We ran MACE-MPA-0 (machine-learned potential) on CoRu₂W (space group No. 123) and found that its Voigt–Reuss–Hill shear modulus is 153.2 GPa, its Young's modulus (Voigt–Reuss–Hill average) is 394.8 GPa, its elastic stiffness c11 is 496.3 GPa, its elastic stiffness c12 is 211.0 GPa, its elastic stiffness c13 is 250.3 GPa and its elastic stiffness c33 is 399.0 GPa.
We ran PBE on a sheet of HfS₄V and found that its mean density of states in a window of roughly ±0.2 eV centred on E_F is 0.439 states/eV per atom, its spin polarization around the Fermi energy is 85.99 % and its largest atomic spin magnetic moment is 0.968 μB.
When MoVS4 (space group P-6m2) (-2.4% biaxial strain in the (0001) plane) is calculated with optB88-vdW, the total magnetic moment per atom is 0.10 Bohr magnetons per atom.
When Al₂GdMg (space group No. 62) is calculated with PBE+U, the largest atomic spin magnetic moment is 7.040 μB.
When HfMnSi (space group Pnma) is calculated with PBE, the largest atomic spin magnetic moment is 1.670 μB.
When BeHg₂SeTe₂ (space group No. 119) is calculated with SevenNet-l3i5 (machine-learned potential), the elastic stiffness c44 is 20.37 GPa.
We ran optB86b-vdW on Al₂NP (space group No. 160) (+1.5% biaxial strain in the (0001) plane) and found that its strain energy is 4.855 meV per atom and its direction-averaged in-plane stress σ_ip (positive for tension) is 3.390 GPa.
We ran PBEsol on a sheet of Se₄SnZr (on the lattice of ZrSnS4) and found that its WF is 5.53 eV.
When AuC₄Rb₄Rh (space group No. 164) is calculated with optB88-vdW, the electron band mass is 0.31 mₑ.
When CrP (space group No. 187) is calculated with PBEsol, the mean density of states in a window of roughly ±0.2 eV centred on E_F is 0.552 states/eV per atom, the mean Fermi velocity ⟨v_F⟩ is 3.846 10⁵ m/s and the total energy with respect to the Pnma structure is 48.74 meV per atom.
We ran PBEsol on Nb₂Se₆Ta (space group No. 12) (-3% biaxial strain in the (001) plane) and found that its theoretical band-gap energy is 0.00 eV.
We ran PBE on a sheet of NbWS4 (+2.4% biaxial strain in its plane) and found that its WF is 5.95 eV.
We ran PET-MAD-S 1.6 (machine-learned potential) on Ca₃La₃Sn₂ (space group No. 47) and found that its ΔH_f is -0.48 eV atom⁻¹.
We ran PBEsol on Cu₆NbSe₈Ta (space group No. 111) and found that its cell volume per atom is 22.0 Å3/atom.
We ran optB86b-vdW on IrNi₃Si₄ (space group No. 6) and found that its cell volume per atom is 12.8 Å3/atom.
We ran rigid-ion Morse (force field) on Cr₂NiO₄ (space group No. 227) (-2.25% uniaxial strain along [001]) and found that its cell volume per atom is 10.4 Å3/atom. In experiments on unstrained Cr2NiO4 (Fd-3m), the volume is 10.24 Å³/atom (302 K, diffraction).
When MnNi2P (space group Fm-3m) is calculated with MACE-MPA-0 (machine-learned potential), the lowest zone-center optical phonon frequency (negative if imaginary) is -88.66 cm⁻¹.
We ran r2SCAN on PdNiSi2 (space group Pmn21) (+2% uniaxial strain along [001]) and found that its mean density of states in a window of roughly ±0.2 eV centred on E_F is 0.246 states/eV per atom.
When Al₂BN₃ (space group No. 71) is calculated with PBE (remark: doubtful), the electron band mass is 0.74 mₑ.
When BrINi (space group No. 160) (+1.5% biaxial strain in the (0001) plane) is calculated with vdW-DF-C09, the total magnetic moment per atom is 0.00 Bohr magnetons per atom.
We ran PBE+SOC on GePd₂Pt₂Sn (space group No. 47) and found that its theoretical band-gap energy is 0.00 eV.
We ran r2SCAN on Au₃Pd (space group No. 139) (+1.5% uniaxial strain along [001], other dimensions held) (remark: doubtful) and found that its strain energy is 2.136 meV per atom.
When HfNbO₈TiZr (space group No. 82) is calculated with PBE, the cell volume per atom is 11.1 Å3/atom.
When Zr2Fe2AsI (space group R3m) is calculated with MACE-MPA-0 (machine-learned potential), the lowest zone-center optical phonon frequency (negative if imaginary) is 95.47 cm⁻¹.